Crystal  Symmetry  System  expt.  Functional  Remark  Result
FePt  Pm-3m  -  FePt (CuAuI type, P4/mmm): ordered moment = 2.8 μB (for Fe, 300 K, atomically ordered)  PBE  not the ground state  density of states within about 0.2 eV of the Fermi level 1.339 states/eV per atom; mean Fermi velocity 3.160 10⁵ m/s; spin polarisation near the Fermi level -81.86 %; largest spin moment on one atom 3.021 μB
zincblende BP  F-43m  -  volume = 11.77 Å³/atom (diffraction)  PBE+D3  -  volume 11.8 Å³ per atom
ordered Mg0.5Zn0.5Te  P-4m2  -  -  SevenNet-0 (machine-learned potential)  -  volume 31.9 Å³ per atom
Nb2O5  Cmmm  -  Nb2O5 (C2/c): volume = 11.91 Å³/atom (diffraction)  SevenNet-0+D3(BJ) (machine-learned potential)  -  volume 14.3 Å³ per atom
CdIn2SiO6  I4/m  on the lattice of MgIn2SiO6  -  HSE06  -  theoretical band gap 1.67 eV
tetragonal BaTiO3  P4mm  -1.5% biaxial strain in the (001) plane  unstrained BaTiO3 (tetragonal, P4mm): smallest direct gap = 3.05 eV (single crystal, 298 K, from k^2 extrapolation, optical absorption edge)  GLLB-SC  -  theoretical smallest direct gap 4.262 eV
C5SiN8  R-3m  -  -  PET-OMat-S (machine-learned potential)  -  formation energy 0.95 eV per atom
Li2PtMnF7  Imma  -  -  PBE+U  -  lattice constant a 8.644 Å; lattice constant b 10.30 Å; lattice constant c 6.707 Å
KNbS3  R3m  -  -  PBE  -  electron effective mass 0.43 electron masses
Cs2Au2Br3Cl3  Fmm2  -2.4% (100) biaxial strain  -  PBE  -  mean in-plane stress, positive in tension -0.564 GPa
ordered Hf0.75Zr0.25Se2  C2/m  -2% (100) biaxial strain  -  PET-OMat-S+D3(BJ) (machine-learned potential)  -  volume 23.6 Å³ per atom
ordered In0.75Ga0.25S  -  2D slab, isotropic in-plane strain of +1%  -  r2SCAN  doubtful  ionization energy 6.65 eV
CsHg4As3  P4/mmm  -  -  PET-MAD-S 1.6 (machine-learned potential)  doubtful: it relaxed to a cell whose proportions differ from the given one's by over 8%  volume 28.9 Å³ per atom
GaAlN2  P3m1  +0.5% biaxial strain in the (0001) plane  -  GW (G₀W₀@PBEsol)  -  theoretical band gap 4.26 eV
Al4PAs2Sb  R3m  -  -  GFN1-xTB (tight binding)  -  lowest optical phonon at the zone centre (negative if imaginary) -25.07 cm⁻¹
La3ReO8  Cmcm  -  -  PBE  -  formation energy -2.82 eV per atom
Mg3ZnO4  Pm-3m  -  -  rigid-ion Morse (force field)  -  volume 9.4 Å³ per atom
Sn3MoSe6Te2  Pm  -  -  rev-vdW-DF2  -  density 6.246 g/cm³; mean distance to the nearest neighbour 2.696 Å; lattice constant a 6.913 Å; lattice constant b 3.754 Å; lattice constant c 12.31 Å; β of the conventional cell 100.6 °
W2S3Te  Pmc21  -3.6% uniaxial strain along [100]  -  PET-OMat-S+D3(BJ) (machine-learned potential)  -  energy relative to the unstrained cell 16.02 meV/atom; uniaxial stress, positive in tension -7.469 GPa
In3Ga3P5As  P3m1  -  -  PBE  -  shear modulus (Hill average) 36.18 GPa; Young's modulus (Hill average) 91.06 GPa; elastic constant C11 115.2 GPa; elastic constant C12 37.74 GPa; elastic constant C13 31.64 GPa; elastic constant C33 133.1 GPa
VNCl  Cmmm  at 6 gigapascals  -  PBE  -  density of states within about 0.2 eV of the Fermi level 0.363 states/eV per atom; spin polarisation near the Fermi level 56.55 %; largest spin moment on one atom 0.689 μB
CdI2-type HfS2  -  -1% (0001) biaxial strain  -  PET-MAD-S 1.6+D3(BJ) (machine-learned potential)  -  volume 22.0 Å³ per atom
Ag3AuCu2Sn2  Pm  -1.5% (010) biaxial strain  -  PW91  -  density of states within about 0.2 eV of the Fermi level 0.281 states/eV per atom; mean in-plane stress, positive in tension -1.370 GPa
Ba2ZrTiO6  P4mm  -2% (001) biaxial strain  unstrained Ba2ZrTiO6 (alloy, Pm-3m): band gap = 3.3 eV (diffuse reflectance)  PBEsol  -  theoretical band gap 2.33 eV
ScInN2  P4/mmm  +1% uniaxial strain along [110]  -  LDA  -  volume 11.7 Å³ per atom
VNi3GeSi3  Pm  -  -  PBE  -  density 6.163 g/cm³; mean distance to the nearest neighbour 2.359 Å; lattice constant a 5.669 Å; lattice constant b 2.929 Å; lattice constant c 6.231 Å; β of the conventional cell 90.50 °
Mn5Si3-type Zr5Si3  P63/mcm  -  -  vdW-DF-C09  -  density of states within about 0.4 eV of the Fermi level 0.532 states/eV per atom
FeCu3  P4/mmm  -  -  PBE  doubtful: it includes the strain energy of another functional's geometry  formation energy 0.21 eV per atom
ordered AlSb0.25As0.75  P-43m  -  -  BLYP  -  hole mass (harmonic mean over directions) 0.170 m_e
InAl3P2Sb2  R3m  -  -  HSEsol  -  theoretical smallest direct gap 1.100 eV
Al2InGa3Sb6  P31m  -1.2% (0001) biaxial strain  -  MACE-MPA-0 (machine-learned potential)  -  energy relative to the unstrained cell 2.956 meV/atom; mean in-plane stress, positive in tension -1.300 GPa
BiSbSeTe2  -  2D slab, isotropic in-plane strain of +0.5%  -  PBEsol  -  theoretical smallest direct gap 0.926 eV